N [P6_3/mmc]
functional: evGW@r2SCAN
calculated band gap: 15.15 eV
experimental value: N2 (Pa-3): optical gap = 8.5 eV (film, 6 K, VUV absorption)

Cr [Fm-3m]
functional: DFT (PBEsol)
calculated band gap: 0.00 eV
experimental value: Cr (bcc, Im-3m): band gap = 0 eV (a metal, no gap)